Calculated properties

DFT-r2SCAN gives orthorhombic Co4Ni (Immm) a volume per atom of 11 Å³/atom.
DFT-r2SCAN gives Na3Ca2TeO6 (C2/m) a total DOS at the Fermi energy calculated with SOC of 0.14 per eV per atom.
DFT-r2SCAN predicts that orthorhombic PuZr2N4 (Cmcm) has an abs(m_spin) on Pu (SOC) of 3.33 μB.
r2SCAN shifted to the HSE06 gap gives RbNpNbO6 (Imma) a direct-transition absorption onset at α = 1 × 10⁴ cm⁻¹ of 3.80 eV, a calculated onset energy in excess of the band gap E_g of 0.57 eV, a direct-transition absorption onset at α = 10 × 10⁴ cm⁻¹ of 4.06 eV, an α_dir(589 nm) of 0.00 per μm and a maximum theoretical PV efficiency for a 0.5-micrometer-thick absorber (direct absorption only) of 0.4 %.
DFT-r2SCAN predicts that hexagonal Y3Mg3RhPdCu (P-6) has a ρλ figure of merit along the worst transport axis of 30.2 ×10⁻¹⁶ Ω m².
r2SCAN+rVV10 gives trigonal BaAg2(CO3)2 (P-3) a ∂E_g/∂p of 70.0 meV/GPa, a calculated slope of E_g versus the natural logarithm of volume of -2.48 eV, a calculated rate of change of the minimum vertical gap with the natural logarithm of volume of -2.46 eV and a B of 35.4 GPa.
DFT-r2SCAN predicts that orthorhombic Pd6Au5S (Immm) has a color coordinate L* of 80, an a* value of 1, a b* of 6 and a CIELAB chroma C* of 6.
In experiments on YAlO3 (Pnma), the longitudinal speed of sound is 8.127 km/s (isotropic value from measured K). In experiments on YAlO3 (perovskite structure, Pnma), the transverse speed of sound is 4.57 km/s (polycrystal). DFT-r2SCAN predicts that orthorhombic YAlO3 (yttrium orthoaluminate) (Cmcm) has a ratio of bulk modulus to shear modulus of 1.97, a longitudinal elastic wave velocity (v_l) of 7.02 km/s, a S-wave velocity V_S of 3.87 km/s, a v_m of 4.31 km/s, a T_D of 548 K and a κ_L,min of 1.5 W/m·K.
DFT-r2SCAN gives orthorhombic NdNiSn (Pnma) a free-carrier plasma energy without interband screening of 2.83 eV, a lowest unscreened intraband plasma energy over electric-field directions of 2.47 eV, a lowest plasmon energy ħω_pl of 13.92 eV, a solar absorptance of an opaque sample of 51 %, a visible light transmittance of a 10 nm film of 32 % and a hyperbolic bandwidth of 0.00 eV.
DFT-r2SCAN predicts that FeNi8Pd3 (Pm) has a mean net atomic charge of Fe from Bader analysis of 0.59 e, a mean net atomic charge of Ni from Bader analysis of 0.04 e and a mean net atomic charge of Pd from Bader analysis of -0.31 e.
r2SCAN shifted to the HSE06 gap gives Li3HoBi2S6 (C2/m) an index of refraction at 589 nm for light polarized perpendicular to the ab-plane of 2.91, a n_a(589 nm) of 3.11 and a RI at 589 nm (along b) of 3.11.
r2SCAN+rVV10 gives the 119Sn Mössbauer spectrum of Cs2SnP2Se6 (P21/c) a Sn isomer shift relative to CaSnO3 or SnO2 of 3.54 mm/s, a quadrupole splitting (QS) at the Sn site of 0.78 mm/s, an EFG tensor eigenvalue V_zz for Sn of -9.40 ×10²¹ V/m² and an asymmetry parameter of the electric field gradient at Sn of 0.10.